CuGeAsS in Pca2₁ by HSE06 → calculated smallest direct band-gap energy Eg,dir 1.25 eV
caesium dinitramide (CsN₃O₄) in Pca2₁ by HSE06 → calculated smallest direct band-gap energy Eg,dir 4.60 eV, calculated SOC-corrected band gap 4.60 eV
YSc₃O₆ in Ia-3 by HSE06 → calculated smallest direct band-gap energy Eg,dir 5.48 eV
Sr3SiO in Pnma by HSE06 → calculated smallest direct band-gap energy Eg,dir 0.70 eV; vs experimental value: band gap = 0.84 eV (powder, diffuse reflectance)
defect chalcopyrite zinc aluminum telluride by HSE06 → calculated smallest direct band-gap energy Eg,dir 2.52 eV, calculated SOC-corrected band gap 2.23 eV
BaCaTi₂O₆ in P4/mmm by HSE06 → calculated smallest direct band-gap energy Eg,dir 3.58 eV, density ρ 5.12 g/cc, formation energy ΔEcp relative to the most competing phases 35 meV atom⁻¹
Ni2FeSbO6 in R3 by HSE06 → calculated smallest direct band-gap energy Eg,dir 3.30 eV
ScPuO₄ in P2/c by r²SCAN → calculated smallest direct band-gap energy Eg,dir 0.86 eV